Calculated properties

| Formula | Symmetry | System | Method | Result | experiment |
|---|---|---|---|---|---|
| ordered Cd2BeS1.5Se1.5 | P3m1, No. 156 | - | MACE-MPA-0 (machine-learned potential) | elastic constant C44 16.46 GPa; Poisson's ratio (Hill average) 0.358; longitudinal speed of sound in a polycrystal 4.096 km/s; transverse speed of sound in a polycrystal 1.927 km/s; elastic Debye temperature 224.4 K | - |
| ZnGeN2 | R3m, No. 160 | - | PBEsol | elastic constant C44 70.56 GPa; Poisson's ratio (Hill average) 0.290; longitudinal speed of sound in a polycrystal 6.697 km/s; transverse speed of sound in a polycrystal 3.642 km/s; elastic Debye temperature 535.5 K | - |
| β-MgCl2 | P-3m1, No. 164 | - | SevenNet-0+D3(BJ) (machine-learned potential) | elastic constant C44 4.54 GPa; Poisson's ratio (Hill average) 0.249 | - |
| Sb2SSeTe | R3m, No. 160 | - | PET-OMAD-S+D3(BJ) (machine-learned potential) | elastic constant C44 40.94 GPa | - |
| TiSiO4 | I41md, No. 109 | - | SevenNet-0+D3(BJ) (machine-learned potential) | elastic constant C44 144.3 GPa | - |
| MgGa2Sb2 | R-3m, No. 166 | - | MACE-MPA-0 (machine-learned potential) | elastic constant C44 11.94 GPa | - |
| ordered NaTa0.5Nb0.5O3 | P4/mmm, No. 123 | - | SevenNet-0 (machine-learned potential) | elastic constant C44 67.50 GPa; Poisson's ratio (Hill average) 0.279; longitudinal speed of sound in a polycrystal 7.645 km/s; transverse speed of sound in a polycrystal 4.234 km/s; elastic Debye temperature 601.1 K | - |
| ordered In0.5Ga0.5As | P3m1, No. 156 | - | PET-OMAD-S (machine-learned potential) | elastic constant C44 25.42 GPa | - |
| Li2NbOsSe6 | R3, No. 146 | - | SevenNet-0 (machine-learned potential) | elastic constant C44 5.57 GPa | - |
| Ru2Ni3Si10 | I4/mmm | - | PET-OMat-S (machine-learned potential) | elastic constant C44 52.69 GPa; Poisson's ratio (Hill average) 0.395; longitudinal speed of sound in a polycrystal 6.316 km/s; transverse speed of sound in a polycrystal 2.637 km/s; elastic Debye temperature 367.6 K | - |
| KZn4PO3 | P-6m2, No. 187 | - | MACE-MPA-0 (machine-learned potential) | elastic constant C44 14.49 GPa | - |
| IrCo3Si4 | R3 | - | GFN1-xTB (tight binding) | elastic constant C44 66.08 GPa; Poisson's ratio (Hill average) 0.339; longitudinal speed of sound in a polycrystal 5.594 km/s; transverse speed of sound in a polycrystal 2.764 km/s; elastic Debye temperature 399.4 K | - |
| CoFeNi2 | P4mm, No. 99 | - | MACE-MPA-0 (machine-learned potential) | elastic constant C44 119.8 GPa; Poisson's ratio (Hill average) 0.308; longitudinal speed of sound in a polycrystal 5.796 km/s; transverse speed of sound in a polycrystal 3.054 km/s; elastic Debye temperature 454.2 K | - |
| corundum-type In2O3 | R-3c | - | PET-MAD-S 1.6 (machine-learned potential) | elastic constant C44 68.01 GPa | - |
| TiSi3C4 | P-4m2, No. 115 | - | MACE-MPA-0 (machine-learned potential) | elastic constant C44 119.2 GPa; Poisson's ratio (Hill average) 0.286; longitudinal speed of sound in a polycrystal 9.514 km/s; transverse speed of sound in a polycrystal 5.209 km/s; elastic Debye temperature 772.4 K | - |
| Hg2Cd2S3Se | P3m1 | - | Stillinger-Weber (force field) | elastic constant C44 26.91 GPa; Poisson's ratio (Hill average) 0.290; longitudinal speed of sound in a polycrystal 3.957 km/s; transverse speed of sound in a polycrystal 2.150 km/s; elastic Debye temperature 242.1 K | - |
| Sr2WTeO8 | I-4, No. 82 | - | SevenNet-0 (machine-learned potential) | elastic constant C44 23.35 GPa; Poisson's ratio (Hill average) 0.321; longitudinal speed of sound in a polycrystal 4.164 km/s; transverse speed of sound in a polycrystal 2.137 km/s; elastic Debye temperature 286.0 K | - |
| InAlO3 | R3c, No. 161 | - | SevenNet-l3i5 (machine-learned potential) | elastic constant C44 83.13 GPa | - |
| K10N3I | P-6m2, No. 187 | - | PW91 | elastic constant C44 3.81 GPa | - |
| ordered HgS0.4Se0.4Te0.2 | I-4m2, No. 119 | - | Stillinger-Weber (force field) | elastic constant C44 23.23 GPa | - |
| ZnCuO2 | P4/mmm, No. 123 | - | PBE | elastic constant C44 -1.84 GPa | - |
| RuNiAl2 | Fm-3m, No. 225 | - | r2SCAN | elastic constant C44 129.3 GPa; Poisson's ratio (Hill average) 0.283; longitudinal speed of sound in a polycrystal 6.849 km/s; transverse speed of sound in a polycrystal 3.766 km/s; elastic Debye temperature 538.7 K | - |
| GeVCSn | P3m1, No. 156 | - | PET-OMat-S (machine-learned potential) | elastic constant C44 18.78 GPa; Poisson's ratio (Hill average) 0.397; longitudinal speed of sound in a polycrystal 3.865 km/s; transverse speed of sound in a polycrystal 1.600 km/s; elastic Debye temperature 203.3 K | - |
| Cs2GeCl3I3 | R3m, No. 160 | - | SevenNet-l3i5+D3(BJ) (machine-learned potential) | elastic constant C44 4.14 GPa | - |
| KNaGe7 | P3m1, No. 156 | - | PET-OMat-S (machine-learned potential) | elastic constant C44 13.07 GPa | - |
| Hg2SSe | P3m1 | - | MACE-MPA-0 (machine-learned potential) | elastic constant C44 10.98 GPa | - |
| ThC | Fm-3m, No. 225 | at the lattice parameters of ThN | rVV10 | elastic constant C44 73.75 GPa; Poisson's ratio (Hill average) 0.304; longitudinal speed of sound in a polycrystal 5.022 km/s; transverse speed of sound in a polycrystal 2.664 km/s; elastic Debye temperature 339.8 K | unstrained ThC (Fm-3m): Debye temperature = 262 K (calorimetric, heat capacity) |
| B2 ScCd | Pm-3m, No. 221 | - | PBE | elastic constant C44 58.13 GPa; Poisson's ratio (Hill average) 0.290; longitudinal speed of sound in a polycrystal 4.363 km/s; transverse speed of sound in a polycrystal 2.372 km/s; elastic Debye temperature 280.8 K | - |
| Ag2YInSe4 | I-4 | - | SevenNet-l3i5 (machine-learned potential) | elastic constant C44 12.90 GPa; Poisson's ratio (Hill average) 0.401; longitudinal speed of sound in a polycrystal 3.324 km/s; transverse speed of sound in a polycrystal 1.352 km/s; elastic Debye temperature 146.1 K | - |
| face-centered cubic Au | - | - | LAK | elastic constant C44 15.94 GPa; Poisson's ratio (Hill average) 0.444; longitudinal speed of sound in a polycrystal 2.611 km/s; transverse speed of sound in a polycrystal 0.831 km/s; elastic Debye temperature 105.1 K | C44 = 42 GPa (cubic, single crystal, 296.5 K), Poisson's ratio = 0.44 (polycrystal, 295 K), longitudinal speed of sound = 3.24 km/s (approximate), transverse speed of sound = 1.2 km/s (polycrystal, 295 K), Debye temperature = 178 K (fcc, 298 K, calorimetric) |
| BaCa2Sb2 | P-3m1 | - | PET-OMat-S (machine-learned potential) | elastic constant C44 22.02 GPa | - |
| HfTi2MoN4 | P4/mmm, No. 123 | - | MACE-MPA-0 (machine-learned potential) | elastic constant C44 60.63 GPa | - |